First-principles data

cubic W in Pm-3n, +1% [111] uniaxial strain; r2SCAN; lattice parameter a: 5.066 angstrom; density: 18.79 g/cc; mean nearest-neighbor separation: 2.605 angstrom; minimum first-shell distance around W: 2.533 angstrom; distance from tungsten to the furthest atom in its first coordination sphere: 3.124 angstrom; mean transverse normal strain: -0.340 %; vs experiment: unstrained W (β (A15, Cr3Si type), Pm-3n): density = 19.1 g/cm³ (pycnometric); unstrained W (β, complex cubic, Pm-3n): a = 5.051 Å (291 K)
orthorhombic MoCo in Pmma; r2SCAN; lattice parameter a: 4.234 angstrom; b-axis length: 2.615 angstrom; lattice parameter c: 4.567 angstrom; density: 10.17 g/cc; mean nearest-neighbor separation: 2.571 angstrom
ScNbMnFe in P42/mmc, +1.5% biaxial strain in the (001) plane; PBEsol; lattice parameter a: 4.377 angstrom; lattice parameter c: 6.008 angstrom; density: 7.173 g/cc; mean nearest-neighbor separation: 2.655 angstrom; minimum first-shell distance around Mn: 2.655 angstrom; distance from manganese to the furthest atom in its first coordination sphere: 2.655 angstrom
N in Cmcm, at 4.5 GPa; HSE06+D3; lattice parameter a: 4.213 angstrom; b-axis length: 5.373 angstrom; lattice parameter c: 5.159 angstrom; density: 1.593 g/cc; mean nearest-neighbor separation: 1.101 angstrom; minimum first-shell distance around N: 1.101 angstrom; vs experiment: N2 (cubic, Pa-3) at ambient pressure: density = 1.03 g/cm³
tetragonal HfFeBC in P4/nmm; PBEsol (remark: not the ground state); lattice parameter a: 3.289 angstrom; lattice parameter c: 7.616 angstrom; density: 10.37 g/cc; mean nearest-neighbor separation: 1.839 angstrom
monoclinic La4OsRhFe2Si8 in Cm, +1.5% equibiaxial strain in (001); r2SCAN; lattice parameter a: 8.591 angstrom; b-axis length: 8.309 angstrom; lattice parameter c: 8.755 angstrom; density: 6.496 g/cc; mean nearest-neighbor separation: 2.575 angstrom; minimum first-shell distance around Rh: 2.347 angstrom
triclinic V2WSiGe5 in P1, -2.4% [010] uniaxial strain; r2SCAN; lattice parameter a: 4.757 angstrom; b-axis length: 4.657 angstrom; lattice parameter c: 6.575 angstrom; density: 8.841 g/cc; mean nearest-neighbor separation: 2.545 angstrom; minimum first-shell distance around V: 2.538 angstrom
Cu5Zn2Ga in I4/mmm; r2SCAN; lattice parameter a: 3.768 angstrom; lattice parameter c: 13.90 angstrom; density: 8.721 g/cc; mean nearest-neighbor separation: 2.552 angstrom; minimum first-shell distance around Zn: 2.551 angstrom; distance from zinc to the furthest atom in its first coordination sphere: 2.665 angstrom
zircon-type LuCrO4, FM ordering; r2SCAN; lattice parameter a: 7.029 angstrom; lattice parameter c: 6.192 angstrom; density: 6.316 g/cc; mean nearest-neighbor separation: 1.797 angstrom; vs experiment: LuCrO4 (I41/amd): a = 7.027, c = 6.2 Å (diffraction)
TiSnPtTe6 in Cm; r2SCAN; lattice parameter a: 15.71 angstrom; b-axis length: 4.003 angstrom; lattice parameter c: 9.318 angstrom; density: 6.735 g/cc; mean nearest-neighbor separation: 2.760 angstrom; lattice parameter β (conventional cell): 108.5 °
9R-BaRuO3 in R-3m, -1% biaxial strain in the (0001) plane; r2SCAN; lattice parameter a: 5.696 angstrom; lattice parameter c: 21.70 angstrom; density: 7.019 g/cc; mean nearest-neighbor separation: 2.160 angstrom; minimum first-shell distance around Ru: 1.970 angstrom; distance from ruthenium to the furthest atom in its first coordination sphere: 2.006 angstrom; vs experiment: unstrained BaRuO3 (9-layer polytype, R-3m): a = 5.748, c = 21.578 Å (synchrotron X-ray powder diffraction)
URuGa5 in P4/mmm; PBEsol; lattice parameter a: 4.289 angstrom; lattice parameter c: 6.673 angstrom; density: 9.304 g/cc; mean nearest-neighbor separation: 2.641 angstrom; vs experiment: c = 6.8 Å (HoGa5Co type)